{"compound": "monoclinic HfGeZrTiO8", "space_group": "C2", "method": "LAK", "calculated widest gap near the Fermi level [eV]": 3.787, "calculated gap between filled and empty levels [eV]": 3.787}
{"compound": "orthorhombic GeS", "space_group": "Pnma", "system": "sheet, 2 layers", "method": "HSE03", "ionization potential [eV]": 5.22, "lab value": "GeS (orthorhombic (GeS-type, Pnma)): ionisation energy 5.7 eV (photoemission)"}
{"compound": "monoclinic IrCoSi2", "space_group": "P21", "system": "neutral Si vacancy (next to 3 Co, 4 Ir and 6 Si), 32-atom cell, from the pure elements", "method": "GGA-PBE", "formation energy [eV]": 1.57}
{"compound": "monoclinic SnGe3AsS2Cl", "space_group": "Pm", "system": "nanosheet, 1 layer", "method": "DFT-LDA", "remark": "doubtful", "electron affinity [eV]": 4.43}
{"compound": "monoclinic ScInGa2N4", "space_group": "P2/m", "method": "DFT-LDA", "remark": "doubtful: it includes the strain energy of another functional's geometry", "formation energy [eV/atom]": -0.73}
{"compound": "trigonal Hf3Ru3As2P", "space_group": "P3", "system": "Sb dopant on an As site (next to 3 Hf and 6 Ru), 1 in 6", "method": "GGA-PBE", "density of states within about 0.4 eV of the Fermi level [states/eV per atom]": 0.481}
{"compound": "Na5SrCaP3", "space_group": "I-4m2", "system": "(100) surface, 9.9 Å film", "method": "GGA-PBE", "surface energy [J/m2]": 0.38}
{"compound": "zinc blende GeC", "space_group": "F-43m", "method": "r2SCAN meta-GGA", "lattice constant a [Å]": 4.571}
{"compound": "trigonal MnFeNi(11-20) surface", "space_group": "P3m1", "system": "6.1 Å film", "method": "r2SCAN meta-GGA", "remark": "doubtful: it includes the strain energy of another functional's geometry", "surface energy [J/m2]": 3.14}
{"compound": "rosiaite-type CaSb2O6", "system": "N dopant on an O site, 4.17% N", "method": "DFT-LDA", "net spin moment of the cell [μB]": 1, "largest spin moment on one atom [μB]": 0.756}
{"compound": "GaBi", "system": "(110) surface slab, about 9 Å thick", "method": "r2SCAN meta-GGA", "ionization potential [eV]": 4.20}
{"compound": "hexagonal WMo2C3(11-20) surface", "space_group": "P-6m2", "system": "4.3 Å film", "method": "DFT-LDA", "surface energy [J/m2]": 4.12}
{"compound": "rhombohedral YGaO3", "space_group": "R3c", "method": "GGA-PBEsol", "electron effective mass [m_e]": 0.43}
{"compound": "trigonal TiSSe", "space_group": "P3m1", "system": "nanosheet, 4 layers", "method": "PBE+D3(BJ)", "mean distance to the nearest neighbour [Å]": 2.451, "height between the outermost atoms [Å]": 20.31, "mean spacing of the layers [Å]": 5.769}
{"compound": "tetragonal ordered Hf0.5Zr0.5O2", "space_group": "P-4m2", "system": "Bi dopant on a Zr site, 1 in 4", "method": "rev-vdW-DF2", "remark": "doubtful: it includes the strain energy of another functional's geometry", "substitution energy [eV]": 8.21}
{"compound": "trigonal MoSi3C4(11-20) surface", "space_group": "P3m1", "system": "6.2 Å film", "method": "GGA-PBE", "surface energy [J/m2]": 2.21}